Simulation summary

ZrMo2N3 (P6_322) was studied in PET-OMAD-S (machine-learned potential), where its heat of formation equals -0.95 eV atom⁻¹. Within revTPSS, a free-standing 2D crystal of Bi3SbAs2Se3Te6 (remark: doubtful) is found to have an E_vac − E_CBM of 4.97 eV. A free-standing 2D crystal of NbSe2 (P6_3/mmc) (layer number N = 1) was studied in DFT-LDA, where its average DOS within approximately ±0.2 eV of the Fermi level equals 0.889 states/eV per atom. FeCoNi (I4mm) was studied in PET-OMat-S (machine-learned potential), where its heat of formation equals -0.01 eV atom⁻¹. Within PBE0@PBE, a sheet of AuBr (P42/ncm) (1 layer) is found to have a calculated band gap of 3.67 eV. The (101) surface of C16 Zr2Ni (I4/mcm) (6.1 Å film) was studied in GGA-PBE, where its average nearest-neighbor distance equals 2.618 Å, its film thickness t from the outermost nuclear positions equals 4.555 Å and its smallest interatomic separation equals 2.561 Å. Within rev-vdW-DF2, a free-standing 2D crystal of ordered GaTe0.5S0.5 (R3m) (layer number N = 1) is found to have a heat of formation of -0.41 eV atom⁻¹. Experiment gives bulk PbSnO3 (Fd-3m) a band gap of 2.8 eV (powder, UV-vis diffuse reflectance). Within PBEsol0, the (110) surface of PbSnO3 (Cmcm) (12.4 Å thick) is found to have a calculated band gap of 3.51 eV. Within rVV10, a (100) surface slab of InSb (~12 Å thick, outermost Sb replaced by As) is found to have an average DOS within approximately ±0.2 eV of the Fermi level of 0.426 states/eV per atom. Within WC, face-centered cubic Au is found to have an average DOS within approximately ±0.4 eV of the Fermi level of 0.321 states/eV per atom. Experimentally, LiNbO3 (R3c) has a volume of 10.55 Å³/atom (diffraction). Within r²SCAN, ferroelectric LiNbO3 (R3c) is found to have a V/N of 10.6 Å³ per atom. Within GGA-PBE, the (010) surface of ordered RuP0.5As0.5 (Pmc2_1) (19.4 Å thick) is found to have an E_surf of 1.87 J/m2. A neutral vacant Ti site (Va(Ti)) in TiWSi4 (F222) (36-atom supercell, elemental reference states) was studied in rev-vdW-DF2 (remark: doubtful: it includes the strain energy of another functional's geometry), where its E_f equals 2.91 eV. KO3Br (R3m) was studied in HSE, where its calculated band gap equals 5.19 eV. Within GGA-PBE, a neutral Ga vacancy (site 5 of 5) in InGa5N6 (P3m1) (36-atom cell) is found to have a total magnetic moment per cell of 2.999 μB and a largest local magnetic moment (spin contribution) of 0.474 μB. A Mo-on-Nb substitution (Mo(Nb)) in ordered Ta0.5Nb0.5C (R-3m) (1 of 7 replaced) was studied in GGA-PBE, where its average DOS within approximately ±0.4 eV of the Fermi level equals 0.340 states/eV per atom. Within GGA-PBEsol, K substituting for Ba in Ba3P (P-31m) (1 in 18) is found to have an average DOS within approximately ±0.4 eV of the Fermi level of 1.239 states/eV per atom. Within PET-OMat-S (machine-learned potential), the (11-20) surface of AgAl (P-6m2) (5.8 Å thick) is found to have an E_surf of 0.78 J/m2. Within SevenNet-l3i5 (machine-learned potential), a S-on-O substitution (S(O)) (site 4 of 4) in ordered Hf0.5Zr0.5O2 (Pc) (1 of 16 replaced) is found to have an energy of substitution of 4.67 eV. Within GGA-PBE, the (110) surface of LiNi2Sn (Fm-3m) (10.6 Å film) is found to have an average DOS within approximately ±0.2 eV of the Fermi level of 0.666 states/eV per atom. ordered Ge0.4Sn0.6 (C2/m) was studied in r²SCAN, where its a equals 7.618 Å, its b-axis length equals 4.398 Å and its unit-cell edge length c equals 18.15 Å. Pd6Si2Ge (P-6) was studied in r²SCAN, where its average DOS within approximately ±0.4 eV of the Fermi level equals 0.212 states/eV per atom. Within revPBE, a Cd-on-Bi substitution (Cd(Bi)) in rhombohedral BiFeO3 (R3c) (1 of 6 replaced) is found to have a total magnetic moment per cell of 1 μB and a largest local magnetic moment (spin contribution) of 3.774 μB. Within rev-vdW-DF2, the (110) surface of CuAu-type NiPt (17.1 Å thick) is found to have an average DOS within approximately ±0.2 eV of the Fermi level of 1.619 states/eV per atom, a spin polarization near the Fermi level of -36.73 % and a largest local magnetic moment (spin contribution) of 0.725 μB. Experimentally, bulk Mg2Sn (Fm-3m) has a smallest direct gap of 1.2 eV. The (111) surface of antifluorite Mg2Sn (Fm-3m) (3.9 Å film) was studied in GGA-PBE, where its calculated smallest direct gap equals 0.706 eV. The (010) surface of TaVO5 (P2_1/m) (7.5 Å thick) was studied in PBE+U, where its ionization potential (IP) equals 6.38 eV. As measured, K (bcc, Im-3m) has a mean surface energy of 0.149 J/m². The (110) surface of K (Im-3m) (7.4 Å film) was studied in r²SCAN (remark: doubtful: it includes the strain energy of another functional's geometry), where its E_surf equals 0.12 J/m2. ordered In0.25Al0.125Ga0.625 (Fmmm) was studied in PET-OMat-S (machine-learned potential) (remark: doubtful: it relaxed to a cell whose proportions differ from the given one's by over 8%), where its Γ-point frequency of the computational cell's topmost phonon branch equals 185.5 cm^-1. A (110) film of RuFe (about 8 Å thick, with Rh for the outermost Ru) was studied in DFT-LDA, where its average DOS within approximately ±0.2 eV of the Fermi level equals 1.490 states/eV per atom, its spin polarization near the Fermi level equals -10.14 % and its largest local magnetic moment (spin contribution) equals 2.923 μB. The (0001) surface of SrCd2P2 (P-3m1) (7.3 Å thick) was studied in WC (remark: doubtful: it includes the strain energy of another functional's geometry), where its E_surf equals 0.54 J/m2. PtPdSi (C2/m) was studied in SevenNet-l3i5 (machine-learned potential) (remark: doubtful), where its bulk modulus equals 190 GPa. Within LAK, a neutral vacant Mo site (Va(Mo)) (site 3 of 4) in ordered MoS0.25Se1.75 (P3m1) (36-atom supercell, elemental reference states) (remark: doubtful: it includes the strain energy of another functional's geometry) is found to have an E_f of 5.50 eV.